Simulation summary

Mn2CaP2 (P-3m1), +0.75% axial strain in the [0001] direction | DFT (r2SCAN) | cell volume per atom 17.9 Å3/atom
TiHf2GeC4 (P3m1) | PBEsol on HSE06 bands with spin–orbit coupling | orientation-averaged electron mobility at room temperature 267.8 cm²/(V s) | in-plane (basal) electron mobility at room temperature 229.0 cm²/(V s) | μe along c at room temperature 345.4 cm²/(V s)
ZnCsI3 (Cmc21) | DFT (r2SCAN) | formation enthalpy -1.31 eV per atom
L12 MnPt3 (Pm-3m), +2% biaxial strain in the (111) plane | LDA (VWN) | net spin moment 1.05 μB/atom [experimental value: unstrained MnPt3 (Pm-3m): saturation moment per atom 1.01 μB]
chalcopyrite ZnSnN2 (I-42d) | PET-OMat-S+D3(BJ) (machine-learned potential) | cell volume per atom 13.6 Å3/atom
Ca4GeSe5 (I4) | HSEsol (remark: doubtful) | me* 0.39 m0
B3PAsSb (P3m1) | DFT (r2SCAN) | frequency of the lowest Γ-point optical mode (negative values denote imaginary frequencies) 110.2 cm-1 | lattice thermal conductivity (κxx + κyy + κzz)/3 at room temperature 156.6 W m-1 K-1 | 300 K lattice thermal conductivity (LTC) transverse to the c axis 192.8 W m-1 K-1 | lattice thermal conductivity κL along c at room temperature 84.08 W m-1 K-1 | average lattice thermal conductivity of the isotopically pure crystal at room temperature 179.4 W m-1 K-1
NiRbAsF6 (P3), lattice parameters set to RbNiSbF6 values | r²SCAN+rVV10 (remark: doubtful: it relaxed to a cell whose proportions differ from the given one's by over 8%) | maximum local spin moment 1.724 μB
InLuY2Mg2 (P-3m1), (0001)-plane biaxial strain: -1.5% | hybrid DFT (HSE06) (remark: without LO-TO splitting) | highest Γ-point phonon frequency 240 cm-1
Ir3Sc2Ca (P4/mmm) | DFT (PBEsol) | DOS within ~0.2 eV of EF 0.393 states/eV per atom
LiHTe (Ama2) | optPBE-vdW | formation enthalpy -0.43 eV per atom
magnesium aluminium oxide spinel | B1WC | calculated band gap 7.01 eV
CuLi3Cl4 (R3m) | DFT-LDA | formation enthalpy -1.78 eV per atom
Hf3Te2 (I4/mmm) | rev-vdW-DF2 | frequency of the lowest Γ-point optical mode (negative values denote imaginary frequencies) 61.80 cm-1
ordered SnS0.25Te0.75 (R-3m), -1% axial strain in the [11-20] direction | DFT (PBEsol) (remark: doubtful: differences from other cells or methods may come from unequal k-meshes, smearings or other settings; without LO-TO splitting) | highest Γ-point phonon frequency 184 cm-1
Cd2Hg2ZnTe5 (R3m) | Stillinger-Weber (force field) | Voigt–Reuss–Hill shear modulus 17.45 GPa | Hill-averaged Young's modulus 46.34 GPa | single-crystal elastic constant C11 73.02 GPa | single-crystal elastic constant C12 33.97 GPa | single-crystal elastic constant C13 30.13 GPa | single-crystal elastic constant C33 70.17 GPa
MgTiO3 (Cmcm) | rigid-ion Morse (force field) | frequency of the lowest Γ-point optical mode (negative values denote imaginary frequencies) 55.77 cm-1
AlAgPdHf (F-43m), under 5 GPa pressure | GAM | DOS within ~0.2 eV of EF 0.356 states/eV per atom | mean Fermi velocity ⟨vF⟩ 4.762 10⁵ m/s
GaRu2Sc (Fm-3m) | r²SCAN+SOC | calculated band gap 0.00 eV
Sc2MgGeO6 (R3) | DFT (PBEsol) | cell volume per atom 10.6 Å3/atom
tetragonal CuSrO2, +1.5% axial strain in the [100] direction | HSEsol | cell volume per atom 12.8 Å3/atom
ordered Sn0.4Si0.4Ge0.2 (Cm) | DFT (r2SCAN) | average distance from Si to its 4 nearest neighbors 2.494 Å | average distance from Ge to its 4 nearest neighbors 2.519 Å
ordered Si0.125Ge0.875 (P-4m2), -1% axial strain in the [110] direction | GFN1-xTB (tight binding) | strain energy 0.528 meV/atom | tension-positive uniaxial stress -0.701 GPa
Ti2HfC2N (P3m1) | HSE12+SOC | calculated band gap 0.00 eV
perovskite potassium zinc trifluoride (Pm-3m) | HSE06+BSE | binding energy Eb of the lowest-energy direct exciton 1.188 eV | lowest optically allowed excitonic transition energy 6.884 eV | n_BSE(589 nm) 1.562 [experimental value: refractive index 1.53 (at 589 nm)]
half-Heusler yttrium platinum antimonide | DFT (PBEsol) | polycrystalline longitudinal sound velocity 4.331 km s⁻¹ | isotropic aggregate VS 2.345 km s⁻¹ | Debye characteristic temperature from elastic data 273.2 K [experimental value: longitudinal speed of sound 4.409 km/s (polycrystal, 92.4% dense, ultrasonic pulse echo), transverse speed of sound 2.512 km/s (polycrystal, 92.4% dense, ultrasonic pulse echo), Debye temperature 283 K (polycrystal, 92.4% dense, from elastic constants, from ultrasonic pulse-echo speeds of sound)]
mercury(II) metavanadate (HgV2O6) (Amm2) | SevenNet-l3i5+D3(BJ) (machine-learned potential) | cell volume per atom 18.2 Å3/atom [experimental value: HgV2O6 (Pbca): volume 11.69 Å³/atom (293 K, diffraction)]
GaInAsP (P-4m2) | r²SCAN-L | cell volume per atom 24.3 Å3/atom
TeSO6 (R-3) | DFT-LDA | frequency of the lowest Γ-point optical mode (negative values denote imaginary frequencies) 252.5 cm-1 | mean electronic dielectric constant ε∞ 5.973 | mean long-wavelength refractive index 2.444 | birefringence n∥ − n⊥ relative to the optic axis 0.269
chalcopyrite silver gallium disulfide (I-42d), ε = +1.5% along [001], all other strain components zero | N12 (remark: without LO-TO splitting) | highest Γ-point phonon frequency 348 cm-1 [experimental value: unstrained AgGaS2 (I-42d): highest zone-centre phonon 368.3 cm⁻¹ (E(TO) mode)]
CaLaCoCu (Amm2) | DFT (PBEsol) | DOS within ~0.2 eV of EF 0.748 states/eV per atom | Voigt–Reuss–Hill shear modulus 21.54 GPa | Hill-averaged Young's modulus 56.64 GPa | isotropic Poisson ratio (VRH) 0.315 | polycrystalline longitudinal sound velocity 3.713 km s⁻¹ | isotropic aggregate VS 1.930 km s⁻¹
BaGeO (R-3m) | hybrid DFT (HSE06) | DOS within ~0.2 eV of EF 0.246 states/eV per atom